At the BEEF-vdW level, MgCd4S5 (space group I-4m2) shows a Θ_D (elastic) of 229.2 K.
At the PET-MAD-S 1.6+D3(BJ) (machine-learned potential) level, 4H-tin(IV) sulfide (space group P63mc) shows a volume per atom of 22.9 Å³/atom.
At the HSE level, Sb2Se5 (antimony(V) selenide) (space group C2/c) shows a volume per atom of 28.9 Å³/atom.
At the PET-OMat-S (machine-learned potential) level, PdNi2Ga (space group P4/mmm) (-1.6% biaxial strain in the (110) plane) shows a lowest optical phonon frequency at Γ (imaginary shown as negative) of 123.6 cm⁻¹.
At the HISS level, CaRhNiSi2 (space group I-4m2) shows a near-Fermi-level density of states (DOS, window half-width ≈ 0.2 eV) of 0.407 states/eV per atom.
At the r²SCAN level, ordered Si0.5Ge0.5 (space group Imm2) (under biaxial strain of -2.4% in the (001) plane, other dimensions fixed) shows a mean nearest-neighbour distance of 2.339 Å, a shortest Ge nearest-neighbour distance of 2.343 Å and a longest Ge–X distance (X = first-shell neighbor) of 2.445 Å.
At the GGA-PBEsol level, InGaBAs3 (space group Cm) shows a volume per atom of 20.8 Å³/atom.
According to HSE, Sc2InGa2N5 (space group I4mm) has a density of 6.315 g/cm3, a mean nearest-neighbour distance of 2.141 Å, a unit cell dimension a of 3.147 Å, a lattice parameter c of 22.00 Å and an avg. NN distance at the Ga site (6 neighbors) of 2.197 Å.
At the optB88-vdW level, Mg2Cd2Zn2Se5S (space group C2) (remark: doubtful: it includes the strain energy of another functional's geometry) shows an energy of mixing ΔE_mix (reference states: MgCdZnS3 and MgCdZnSe3, both in space group Imm2) of -0.546 meV per atom.
At the r²SCAN level, Ba2ScTaO6 (space group P4/mmm) shows a computed minimum direct band gap of 3.401 eV. As measured, Ba2ScTaO6 (Fm-3m) has a band gap of 4.66 eV (powder, diffuse reflectance).
At the GGA-PBEsol level, Li7O2I3 (space group I4/mmm) shows a static ε_r of 11.4.
According to GGA-PBEsol, Sc2Hf3N4 (space group P-3m1) (remark: doubtful: the average over energy may be far from the value at the Fermi level itself, and can even change the other way) has a near-Fermi-level density of states (DOS, window half-width ≈ 0.2 eV) of 0.320 states/eV per atom.
At the GGA-PBEsol level, KIBr (space group C2/m) shows an average electron effective mass of 0.70 mₑ.
According to SCAN+rVV10, SnPb3 (space group R3m) (remark: doubtful: it includes the strain energy of another functional's geometry) has a ΔH_f of 0.09 eV/atom.
At the N12 level, CuAl2AsS2 (space group I-4m2) (remark: without LO-TO splitting) shows a highest-frequency Γ mode without LO–TO splitting of 454 cm⁻¹.
According to r²SCAN, BaSrPt (space group I4mm) (in the BaSrCu lattice) (remark: doubtful) has an intrinsic resistivity at 300 K of 62.2 μΩ cm.